crystal, symmetry, case, theory, remark, result, observed
tetragonal FePt2Ni, "P4/mmm, #123", "neutral vacancy on the Fe sublattice, 32 atoms per supercell", PBEsol, -, mean outward shift of the defect site's first shell of neighbours -0.007 Å; largest shift of a host atom 0.030 Å, -
trigonal Ge2Sn, "P3m1, #156", "substitutional In on the Sn site (site 2 of 2), sublattice concentration 1/8", PBE, -, lattice constant a 4.278 Å; lattice constant c 10.55 Å; mean distance from the doped site to its 4 nearest neighbours 2.635 Å; change in volume per atom -0.178 %, -
M'-type YTaO4, -, "substitutional N on the O site (3-fold site), 12.5% N-doped", PBE0, doubtful, calculated widest gap near the Fermi level 3.030 eV, "YTaO4 (P2/c): optical gap 5.1 eV (at an unstated temperature, from absorption and luminescence, on a powder)"
(0 0 1) θ-Al2O3 surface, -, film thickness 21.7 Å, PBEsol, -, calculated band gap 3.00 eV, "bulk Al2O3 (θ, C2/m): band gap 7.4 eV"
(1 1 0) monoclinic NiCuSe2S2 surface, "P2/m, #10", film thickness 8.7 Å, PBEsol, -, surface energy 0.30 J/m², -
(0 0 1) monoclinic IrCoGe2 surface, "P2_1, #4", film thickness 14.4 Å, PBEsol, -, work function 4.72 eV, -
Sc2Ge2S5, -, sheet, revPBE, -, ionization potential 6.05 eV, -
Ta2Mo3C5, P-6m2, "O substituting for C (site 3 of 3), 20% O", PBEsol, -, lattice constant a 2.932 Å; lattice constant c 14.33 Å; mean distance from the doped site to its 6 nearest neighbours 2.245 Å; change in volume per atom 0.457 %, -
CoAl, P4/mmm, "neutral Co vacancy, under -0.5% of biaxial strain in the (001) plane, 32-atom cell, Al-rich", PET-OMat-S (machine-learned potential), -, defect formation energy 0.17 eV, -
monoclinic TiW2NiGe8, "Pm, #6", -, PBEsol, -, volume 15.7 Å³ per atom, -
chalcopyrite BeSiN2, I-42d, "neutral Si vacancy, 32-atom cell", HSE06@PBE, -, calculated widest gap near the Fermi level 4.772 eV; calculated gap between filled and empty levels 4.772 eV, -
rhombohedral Mg2Zn5O7, "R3m, #160", "neutral vacancy on the Zn sublattice (site 1 of 5), 42 atoms per supercell", PBE+D3, -, net spin moment of the cell 1.958 μB; largest spin moment on one atom 0.416 μB, -
monoclinic NbW2GeSi5, "Cm, #8", -, r²SCAN, -, density of states within about 0.4 eV of the Fermi level 0.225 states/eV per atom, -
rock-salt PbSe, Fm-3m, "(001) surface, 9.2 Å film", PBEsol, -, ionization potential 4.46 eV, -
Au, Fm-3m, "(111) surface, 14.2 Å film", PBEsol, -, surface energy 0.99 J/m², Au (Fm-3m): mean surface energy 1.4 J/m² (solid-vapor)
orthorhombic ordered Si0.5Ge0.5, "Cmc2_1, #36", "neutral vacancy on the Si sublattice, biaxial ε_∥ = +2.4% on (10-10), 32 atoms/cell", PBEsol, -, calculated gap between filled and empty levels 0.000 eV, -
C11b NbSi2, "I4/mmm, #139", "substitutional Ge on the Si site, sublattice concentration 1/18", PBEsol, -, substitution energy 0.35 eV, -
monoclinic Mg2TiSiO6, "Cm, #8", -, PBE, -, lattice constant a 11.16 Å; lattice constant b 2.899 Å; lattice constant c 6.472 Å, -
orthorhombic ordered AlP0.25As0.75, "Pmm2, #25", -, GW (G0W0 from PBEsol), -, calculated band gap 1.90 eV, -
AlB5N3P3, Cm, "neutral N vacancy (site 2 of 3), 36-atom cell, from the pure elements", PBEsol+D3, doubtful: it includes the strain energy of another functional's geometry, defect formation energy 3.40 eV, -
Mo3SeS5, Cm, -, vdW-DF-cx, doubtful, mean electron mass 0.90 electron masses, -
(0 1 0) orthorhombic TiGeO4 surface, "Cmmm, #65", film thickness 13.0 Å, PBE, -, calculated smallest direct gap 1.361 eV, -
orthorhombic Ga3P2Sb, "Imm2, #44", -, PBEsol, -, lattice constant a 3.995 Å; lattice constant b 11.98 Å; lattice constant c 5.656 Å; density 4.818 g/cm³; mean distance to the nearest neighbour 2.396 Å; mean distance from P to its 4 nearest neighbours 2.376 Å, -
(1 0 0) orthorhombic IrPtSi2 surface, "Pmn2_1, #31", film thickness 7.1 Å, LDA, -, surface energy 2.28 J/m², -